Calculations on Bi$_2$FeO$_6$Sc (R3, no. 146) (ε$_{biax}$ = +1% in the (0001) plane) with PBE+U yield a magnetic moment of 0.50 μB per atom. Calculations on Pb$_4$Se$_5$Sn (I4/mmm, no. 139) (ε$_{biax}$ = -1% in the (001) plane) with HSE06 yield a theoretical band gap of 0.38 eV. Calculations on Pd2Au3 (P4/mmm) with LDA yield a theoretical band gap of 0.00 eV. With GFN1-xTB (tight binding), we obtain for AlAs$_2$Ga$_2$P (P3m1, no. 156) (+1% biaxial strain in (0001), no Poisson relaxation) an energy relative to the unstrained cell of 1.824 meV/atom and a mean in-plane stress, positive in tension of 1.337 GPa. Calculations on BeCdClN (P3m1, no. 156) (under an applied pressure of 10 GPa) with WC yield a volume of 15.0 Å³ per atom. With PBEsol, we obtain for O$_5$VW (I4mm, no. 107) a magnetic moment of 0.00 μB per atom. With PBEsol, we obtain for LaO$_6$Pb$_2$Ta (C2/m, no. 12) (ε$_{biax}$ = +1.5% in the (001) plane) a lattice constant a of 10.19 Å, a lattice constant b of 5.980 Å, a lattice constant c of 6.116 Å, a density of 8.977 g/cm³, a mean distance to the nearest neighbour of 2.141 Å and a shortest distance from O to its first shell of neighbours of 1.984 Å. Calculations on AlBiO$_6$Pb$_2$ (P4/mmm, no. 123) with MACE-MPA-0 (machine-learned potential) yield a volume of 13.8 Å³ per atom. Calculations on InAl4Sb5 (R3m) (at 1 GPa) with r²SCAN+rVV10 yield a hole mass (harmonic mean over directions) of 0.209 m_e. Calculations on AgCs$_2$I$_6$Sb (P4/mmm, no. 123) (uniaxial [110] strain of -1.5%) with MACE-MPA-0 (machine-learned potential) yield an energy relative to the unstrained cell of 0.597 meV/atom and a uniaxial stress, positive in tension of -0.278 GPa. With PBE, we obtain for Mg$_5$MnSe$_2$Te$_4$ (Cm, no. 8) (constrained to the Cd$_5$MnSe$_2$Te$_4$ lattice) a largest spin moment on one atom of 4.304 μB. Calculations on InAlO3 (R3m) (+0.8% uniaxial strain along [0001]) with SevenNet-l3i5+D3(BJ) (machine-learned potential) yield a volume of 11.1 Å³ per atom. Calculations on MgO$_6$Zn$_5$ (P3m1, no. 156) with PBE0@PBE yield a theoretical band gap of 3.43 eV. With PBE, we obtain for Sr2LaNbO6 (Pmm2) (remark: doubtful: it includes the strain energy of another functional's geometry) a formation energy of -2.87 eV per atom. Calculations on half-Heusler GePtTi (uniaxial [001] strain of +2.4%) with PBEsol yield a theoretical smallest direct gap of 1.719 eV. With r2SCAN, we obtain for C15 HfZn$_2$ (Fd-3m, no. 227) a volume of 16.1 Å³ per atom. In the lab, it shows a volume of 16.34 Å³/atom (diffraction). With SevenNet-l3i5 (machine-learned potential), we obtain for NbSi$_6$TaV (P2, no. 3) a shear modulus (Hill average) of 68.61 GPa and a Young's modulus (Hill average) of 183.2 GPa. With PBEsol, we obtain for AgIn$_3$ (I4/mmm, no. 139) (ε$_{biax}$ = -1% in the (001) plane) a density of states within about 0.2 eV of the Fermi level of 0.411 states/eV per atom, a mean Fermi velocity of 12.64 10⁵ m/s, an energy relative to the unstrained cell of 1.908 meV/atom and a mean in-plane stress, positive in tension of -1.031 GPa. Calculations on Te (Pm-3m, no. 221) with PET-OMat-S (machine-learned potential) yield a longitudinal speed of sound in a polycrystal of 3.066 km/s, a transverse speed of sound in a polycrystal of 1.423 km/s and an elastic Debye temperature of 148.9 K. When Te (P3121) is measured, the longitudinal speed of sound is 2.61 km/s. When Te (P3221) is measured, the transverse speed of sound is 1.41 km/s (polycrystal, 98% dense, ultrasonic pulse-echo). When Te (trigonal, P3121) is measured, the Debye temperature is 153 K. Calculations on Co$_4$Fe$_2$MnNi$_5$ (Pmm2, no. 25) (ε$_{biax}$ = +1.6% in the (001) plane) with LDA yield a density of states within about 0.4 eV of the Fermi level of 1.143 states/eV per atom, a spin polarisation near the Fermi level of -26.22 % and a largest spin moment on one atom of 2.737 μB. With PBEsol, we obtain for Cd$_4$SSe$_2$Te (P3m1, no. 156) (ε$_{biax}$ = +1.5% in the (0001) plane) (remark: doubtful: the gap is so narrow that the bands may be crossed or inverted) a theoretical smallest direct gap of 0.035 eV. With PBE, we obtain for CdS (I-4m2, no. 119) (constrained to the MnS lattice) a mean distance to the nearest neighbour of 2.374 Å and a mean distance from the Cd site to its 4 nearest neighbours of 2.374 Å. Calculations on MoSi$_8$W$_3$ (P2/m, no. 10) with optB88-vdW yield a formation energy of -0.22 eV per atom. Calculations on GaInO$_5$Zn$_2$ (P6$_3$/mmc, no. 194) (ε$_{biax}$ = +3% in the (0001) plane) with PBE yield a hole mass (harmonic mean over directions) of 3.008 m_e, an energy relative to the unstrained cell of 14.45 meV/atom and a mean in-plane stress, positive in tension of 6.100 GPa.